Simulation summary

Within HSE06@PBE, the (100) surface of Cd$_2$ZnTe$_3$ in #119 (9.1 Å film) is found to have an ionization energy of 5.7 eV.
A sheet of CdCl2 in R-3m (4 layers) was studied in hybrid DFT (HSE06), where its ionization energy equals 8.8 eV.
$\mathrm{In_{Mo}}$ in a sheet of WMoS$_4$ (under +1% of biaxial strain in its plane, 16.7% In) was studied in DFT (PBEsol), where its ionization energy equals 5.4 eV.
The (100) surface of Na$_4$MgTe$_2$Cl$_2$ in #139 (8.8 Å film) was studied in DFT (LDA), where its ionization energy equals 4.5 eV.
Within DFT (r2SCAN), $\mathrm{V_{Se}}$ (q = 0) in a sheet of GeSe (36-atom cell) is found to have an ionization energy of 4.3 eV.
The (11-20) surface of B$_2$NP in #160 (5.8 Å film) was studied in DFT (r2SCAN), where its ionization energy equals 5.6 eV.
A two-dimensional structure of stibnite Sb$_2$S$_3$ in #62 (3 layers) was studied in DFT (LDA), where its ionization energy equals 5.6 eV.
Within PW91, the (100) surface of theta-Al$_2$O$_3$ in #12 (11.6 Å film) is found to have an ionization energy of 7.1 eV.
The (100) surface of LiCuS2 in Pnnm (11.7 Å film) was studied in PBE+D3(BJ), where its ionization energy equals 5.9 eV.
A sheet of BN in P-6m2 (1 layer) was studied in DFT (PBEsol), where its ionization energy equals 5.9 eV.
Within r²SCAN+SOC, the (100) surface of Al$_3$N$_2$As in #44 (6.6 Å film) is found to have an ionization energy of 5.5 eV.
Within DFT (PBEsol), the (100) surface of t-ZrO$_2$ (3.6 Å film) is found to have an ionization energy of 6.1 eV.
Within DFT (PBE), $\mathrm{Br_{Cl}}$ (next to 2 Ti) in a sheet of ZnTiO$_2$Cl$_2$ (1 in 8) (remark: doubtful) is found to have an ionization energy of 7.4 eV.
Within PBE0@PBE, a two-dimensional structure of Sb$_2$Se$_2$Te in #166 (1 layer) is found to have an ionization energy of 6.0 eV.
The (0001) surface of β-Sn$_3$N$_4$ (6.9 Å film) was studied in DFT (PBEsol), where its ionization energy equals 5.3 eV. Experiment gives Sn3N4 (Fd-3m) an ionisation energy of 5.9 eV (film).
The (11-20) surface of rhombohedral Al$_4$C$_3$ (8.3 Å film) was studied in rev-vdW-DF2, where its ionization energy equals 5.0 eV.